First-principles data

## AlB3N2P2 (No. 156)
PET-OMat-S (machine-learned potential) results
remark: doubtful: it includes the strain energy of another functional's geometry
energy of formation: -0.21 eV/atom

## Nb3MoSe8 (No. 25)
LAK results
remark: doubtful: it includes the strain energy of another functional's geometry
energy of formation: -0.80 eV/atom

## NaTlSb2Se4 (C2/m)
PBE+D3 results
energy of formation: -0.55 eV/atom

## La2BiAlO6 (No. 123)
WC results
remark: doubtful: it includes the strain energy of another functional's geometry
energy of formation: -2.41 eV/atom

## Sc5Al3N8 (P-6m2), P-6m2 order with 75% unlike pairs
GGA-PBEsol results
energy of formation: -1.61 eV/atom

## NbW2CN2 (P-6m2)
GGA-PBEsol results
energy of formation: -0.71 eV/atom

## InScGaAlO6 (R3)
AM05 results
remark: doubtful: it includes the strain energy of another functional's geometry
energy of formation: -2.48 eV/atom

## HfNb3O8 (No. 65)
GGA-PBEsol results
energy of formation: -2.84 eV/atom

## InGa2PAs2 (No. 119)
GGA-PBEsol results
energy of formation: -0.27 eV/atom

## TaSbO (No. 12)
GGA-PBEsol results
energy of formation: -0.94 eV/atom

## SnGe3Se2Te2 (No. 6)
LDA results
energy of formation: -0.15 eV/atom

## SrHfFe2Ga10 (Pmmm)
MACE-MPA-0 (machine-learned potential) results
energy of formation: -0.26 eV/atom

## MoPd2NiGe2 (No. 115)
GGA-PBEsol results
energy of formation: -0.19 eV/atom

## LiNiRhF6 (P42nm)
PBE+U results
energy of formation: -2.35 eV/atom

## C14 Laves phase TiFe2 (P63/mmc)
GGA-PBEsol results
energy of formation: -0.34 eV/atom
observed: formation enthalpy = -87.446 kJ/mol (298 K)

## WMo2ReS8 (No. 187)
PBE+D3(BJ) results
energy of formation: -0.85 eV/atom

## NiCuAl2 (No. 160)
PET-OMat-S (machine-learned potential) results
energy of formation: -0.12 eV/atom

## CdSnSe2 (No. 99)
MACE-MPA-0 (machine-learned potential) results
remark: doubtful: it includes the strain energy of another functional's geometry
energy of formation: -0.26 eV/atom

## RuCo3Si8 (No. 65)
LDA results
remark: doubtful: it includes the strain energy of another functional's geometry
energy of formation: -0.52 eV/atom

## ZrTiO4 (P-4m2)
GGA-PBE results
energy of formation: -3.11 eV/atom
observed: ZrTiO4 (alloy, Pbcn): formation enthalpy = -2024 kJ/mol (298.15 K, oxide-melt solution calorimetry)

## AgInS2 (silver indium sulfide) (No. 40)
PET-OMAD-S (machine-learned potential) results
energy of formation: -0.39 eV/atom

## Sr2Ti2As2OF2 (No. 139)
SevenNet-0 (machine-learned potential) results
energy of formation: -2.40 eV/atom

## MnFeAuAl (No. 216)
MACE-MPA-0 (machine-learned potential) results
energy of formation: -0.11 eV/atom

## GaP (gallium phosphide) (No. 166)
GGA-PBEsol results
energy of formation: -0.28 eV/atom
observed: GaP (F-43m): formation enthalpy = -103.2 kJ/mol (298 K, tin solution calorimetry)